Crystal; Symmetry; Case; Theory; κ_lat (a axis) [W/m·K]; Lattice thermal conductivity along [010] [W/m·K]; Lattice thermal conductivity along the c axis [W/m·K]; expt.
NiO3Se; #62; calculated at 600 K; r2SCAN+U; 3.4; 3.8; 3.5; -
RuIn3; P42/mnm; at 300 K; DFT-r2SCAN; 4.0; 4.0; 3.4; thermal conductivity 2 W/(m K) (polycrystal, 290 K, steady state), thermal conductivity 5.5 W/(m K) (300 K, less the electrons' part, lattice part)